First-principles data

1. cubic AlAs4In3 in P-43m, No. 215: DFT-PBE cell parameter a 6.068 Å, mass per unit volume 4.989 g cm⁻³, avg. NN distance r_NN 2.570 Å
2. orthorhombic Bi2In2KY in Pmm2, No. 25, P = 3 GPa: DFT-PBE cell parameter a 3.364 Å, unit-cell edge length b 5.026 Å, lattice parameter c 10.35 Å, mass per unit volume 7.356 g cm⁻³, avg. NN distance r_NN 3.147 Å, d_avg (Bi site to first-shell neighbours) 3.258 Å
3. monoclinic GeO8Si3 in C2, No. 5: DFT-PBE cell parameter a 7.206 Å, unit-cell edge length b 7.203 Å, lattice parameter c 7.106 Å, mass per unit volume 2.565 g cm⁻³, avg. NN distance r_NN 1.639 Å, lattice angle β of the conventional cell 90.29 degrees
4. α-lead fluoride: DFT-PBEsol cell parameter a 6.397 Å, unit-cell edge length b 3.858 Å, lattice parameter c 7.649 Å, mass per unit volume 8.627 g cm⁻³, avg. NN distance r_NN 2.423 Å; vs observed: a = 6.44, b = 3.899, c = 7.651 Å (diffraction, on the paper's own axes), density = 8.52 g/cm³ (α, ambient)
5. trigonal AgF12Li3Mn2 in P-3, No. 147: PBE+U cell parameter a 5.104 Å, lattice parameter c 9.628 Å
6. orthorhombic Al4As3Sb in Pmm2, No. 25, -0.8% equibiaxial strain in (100): DFT-PBE cell parameter a 4.163 Å, unit-cell edge length b 8.229 Å, lattice parameter c 5.796 Å, mass per unit volume 3.801 g cm⁻³, avg. NN distance r_NN 2.498 Å, d_min(Sb–first shell) 2.632 Å
7. orthorhombic La3MnO6 in Cmc21, No. 36: PBE+U cell parameter a 9.562 Å, unit-cell edge length b 11.79 Å, lattice parameter c 5.748 Å
8. MgSiTe3, sheet: DFT-PBE cell parameter a 3.926 Å, avg. NN distance r_NN 2.787 Å, z_max − z_min of the atomic positions 7.045 Å
9. monoclinic AlMo3W2 in Pm, No. 6: DFT-r2SCAN cell parameter a 2.735 Å, unit-cell edge length b 4.448 Å, lattice parameter c 7.704 Å, mass per unit volume 12.10 g cm⁻³, avg. NN distance r_NN 2.698 Å, lattice angle β of the conventional cell 90.59 degrees
10. hexagonal AgIn in P-6m2, No. 187: DFT-PBEsol cell parameter a 3.190 Å, lattice parameter c 4.522 Å, mass per unit volume 9.279 g cm⁻³, avg. NN distance r_NN 2.916 Å, d_min(Ag–first shell) 2.916 Å, distance from silver to the furthest atom in its first coordination sphere 3.190 Å
11. Ta2O5 in Pmmn: DFT-PBE cell parameter a 3.870 Å, unit-cell edge length b 13.13 Å, lattice parameter c 3.905 Å, mass per unit volume 7.398 g cm⁻³, avg. NN distance r_NN 1.924 Å, minimum distance from Ta to any other atom 1.885 Å; vs observed: Ta2O5 (phase not stated): density = 7.93 g/cm³ (298 K)
12. trigonal BiGeSb3Te7 in P3m1, No. 156, -1.5% equibiaxial strain in (0001): r2SCAN+rVV10 cell parameter a 4.232 Å, lattice parameter c 24.59 Å, mass per unit volume 6.705 g cm⁻³, avg. NN distance r_NN 3.005 Å, d_min(Sb–first shell) 2.986 Å, distance from antimony to the furthest atom in its first coordination sphere 3.172 Å
13. cubic double perovskite barium iron molybdate, uniaxial [111] strain of -0.75%: DFT-PBEsol cell parameter a 8.033 Å, mass per unit volume 6.694 g cm⁻³, avg. NN distance r_NN 2.135 Å, d_min(Ba–first shell) 2.831 Å, distance from barium to the furthest atom in its first coordination sphere 2.850 Å, avg. transverse strain ε_T 0.188 %; vs observed: unstrained Ba2FeMoO6 (cubic double perovskite, Fm-3m): a = 8.07 Å
14. monoclinic CrGa2O8Sr3 in P21, No. 4: PBE+U cell parameter a 5.562 Å, unit-cell edge length b 5.459 Å, lattice parameter c 12.04 Å, lattice angle β of the conventional cell 90.50 degrees
15. Co2RhNiP2 in P-62m, -1% uniaxial strain along [0001]: DFT-PBE cell parameter a 6.046 Å, lattice parameter c 6.615 Å, mass per unit volume 8.120 g cm⁻³, avg. NN distance r_NN 2.278 Å, d_min(Rh–first shell) 2.231 Å, distance from rhodium to the furthest atom in its first coordination sphere 2.379 Å
16. tetragonal BaCuF11V2 in I4/m, No. 87: PBE+U cell parameter a 8.088 Å, lattice parameter c 11.22 Å
17. rhombohedral Br3Cl3K2Re in R3m, No. 160: DFT-PBE cell parameter a 7.377 Å, lattice parameter c 17.87 Å, mass per unit volume 3.611 g cm⁻³, avg. NN distance r_NN 2.705 Å
18. alpha-chromia, P = 2.5 GPa: DFT-PBE cell parameter a 4.921 Å, lattice parameter c 13.79 Å, mass per unit volume 5.239 g cm⁻³, avg. NN distance r_NN 1.960 Å, d_min(O–first shell) 1.960 Å, distance from oxygen to the furthest atom in its first coordination sphere 2.020 Å; vs observed: Cr2O3 (corundum, R-3c) at ambient pressure: density = 5.21 g/cm³; Cr2O3 (eskolaite, α-Al2O3 type, R-3c) at ambient pressure: a = 4.954, c = 13.584 Å (299 K, X-ray diffraction)
19. orthorhombic bismuth tantalate (BiTaO4) in Cmc21, No. 36, uniaxial [100] strain of -0.75%: DFT-PBE cell parameter a 3.914 Å, unit-cell edge length b 15.56 Å, lattice parameter c 5.720 Å, mass per unit volume 8.652 g cm⁻³, avg. NN distance r_NN 2.038 Å, d_min(O–first shell) 1.890 Å; vs observed: unstrained BiTaO4 (phase not stated): density = 9.149 g/cm³ (from XRD lattice parameters)
20. hexagonal Ge3Ti3V2 in P63/mcm, No. 193: DFT-r2SCAN cell parameter a 7.430 Å, lattice parameter c 5.032 Å, mass per unit volume 6.397 g cm⁻³, avg. NN distance r_NN 2.552 Å, d_min(V–first shell) 2.516 Å, distance from vanadium to the furthest atom in its first coordination sphere 2.609 Å
21. monoclinic H2NaO2Rb in Pm, No. 6: DFT-PBE cell parameter a 4.296 Å, unit-cell edge length b 4.130 Å, lattice parameter c 6.149 Å, mass per unit volume 2.276 g cm⁻³, avg. NN distance r_NN 1.505 Å, lattice angle β of the conventional cell 107.7 degrees
22. Mn2NCl in P3m1, -1.2% biaxial strain in the (0001) plane: DFT-PBE cell parameter a 3.135 Å, lattice parameter c 6.146 Å, mass per unit volume 5.058 g cm⁻³, avg. NN distance r_NN 1.988 Å, d_min(Cl–first shell) 2.444 Å, distance from chlorine to the furthest atom in its first coordination sphere 2.477 Å
23. tetragonal silica (SiO2) in I41/amd, No. 141: DFT-PBEsol cell parameter a 3.501 Å, lattice parameter c 8.471 Å, mass per unit volume 3.844 g cm⁻³, avg. NN distance r_NN 1.766 Å, minimum distance from Si to any other atom 1.766 Å; vs observed: SiO2 (phase not stated): density = 2.6 g/cm³ (298 K)
24. orthorhombic Al2Ga2Sr in Imm2, No. 44: DFT-PBEsol cell parameter a 4.369 Å, unit-cell edge length b 4.457 Å, lattice parameter c 10.93 Å, mass per unit volume 4.385 g cm⁻³, avg. NN distance r_NN 2.740 Å